Computed values

| compound | symmetry | case | functional | atomic volume [Å³/atom] | experimental value |
|---|---|---|---|---|---|
| W₈TiHf₃ | No. 160 | -0.8% axial strain in the [0001] direction | PET-OMat-S (machine-learned potential) | 18 | - |
| Co2AgPd | P2/m | spins alternating (001) planes | DFT (PBEsol) | 13 | - |
| GaAuCl₄ | No. 12 | - | MACE-MPA-0+D3(BJ) (machine-learned potential) | 25 | - |
| Li3FeNi2O6 | C2/m | - | PBE+U | 9 | - |
| chalcopyrite zinc germanium phosphide | - | (001)-plane biaxial strain: -1% | PET-MAD-S 1.6 (machine-learned potential) | 20 | unstrained ZnGeP2 (I-42d): volume 20.05 Å³/atom (diffraction) |
| ZrSiO₄ (zirconium silicate) | No. 166 | pressure: 4 GPa | WC | 22 | ZrSiO4 (I41/amd) at ambient pressure: volume 10.94 Å³/atom (diffraction) |
| rhombohedral perovskite LAO | - | (112̄0)-plane biaxial strain: +3% | CHGNet 0.3.0+D3(BJ) (machine-learned potential) | 11 | unstrained LaAlO3 (R-3c): volume 11.05 Å³/atom (diffraction) |
| Ga₅BN₄As₂ | No. 156 | - | r2SCAN meta-GGA | 13 | - |
| AgPtRu₂ | No. 156 | pressure: 12 GPa | r2SCAN meta-GGA | 14 | - |
| CdIn2Se4 | I-42m | - | DFT (PBE) | 30 | - |
| Ti₂HfN₃ | No. 164 | - | r2SCAN meta-GGA | 10 | - |
| CoNiGeSi | Pmc21 | +1.5% uniaxial strain along [100] | DFT (PBE) | 13 | - |
| Al₂GaSc₃N₆ | No. 38 | (100)-plane biaxial strain: +2.4% | r2SCAN meta-GGA | 12 | - |
| Sn₃ZrO₈ | No. 3 | - | PET-OMat-S (machine-learned potential) | 12 | - |
| VNb₄S₈ | No. 194 | - | DFT (PBEsol) | 17 | - |
| CeLaH₆ | No. 166 | - | DFT (PBEsol) | 10 | - |
| Al₂Sc₃N₅ | No. 139 | - | DFT (PBE) | 10 | - |
| vacancy-ordered double perovskite cesium tin(IV) chloride | - | - | DFT-LDA | 28 | volume 30.97 Å³/atom (diffraction) |
| Ga₄NAs₃ | No. 65 | pressure: 4 GPa | MACE-MPA-0 (machine-learned potential) | 16 | - |
| CuGaO₂ (copper gallium oxide) | No. 99 | - | PBE+D3(BJ) | 12 | CuGaO2 (R-3m): volume 11.32 Å³/atom (diffraction) |
| NiRu₂ | No. 12 | - | DFT (PBEsol) | 12 | - |
| GaInO₃ | No. 148 | - | DFT (PBEsol) | 11 | GaInO3 (P63/mmc): volume 11.42 Å³/atom (diffraction) |
| PtMnSc | No. 38 | - | DFT (PBE) | 18 | - |
| perovskite potassium nickel trifluoride | - | - | PET-OMat-S (machine-learned potential) | 13 | - |
| GeIn₂S₂Te₂ | No. 119 | - | DFT (PBE) | 27 | - |
| PbHgSTe | No. 160 | pressure: 2 GPa | PET-OMat-S (machine-learned potential) | 33 | - |
| Ta₂O₅ (tantala) | No. 65 | - | RPBE | 14 | Ta2O5 (Pmmm): volume 12.73 Å³/atom (diffraction) |
| NbTaC₂ | No. 12 | -1.6% axial strain in the [001] direction | DFT (PBEsol) | 11 | - |
| NiCo₄Si₁₀ | No. 71 | - | GFN1-xTB (tight binding) | 14 | - |
| zinc-blende GaAs | F-43m | +2% uniaxial strain along [110] | GFN1-xTB (tight binding) | 24 | unstrained GaAs (F-43m): volume 22.59 Å³/atom (diffraction) |
| PbAl₂BaO₆ | No. 155 | - | PET-OMAD-S (machine-learned potential) | 11 | - |
| Al₂LuLaO₆ | No. 123 | - | SevenNet-l3i5+D3(BJ) (machine-learned potential) | 10 | - |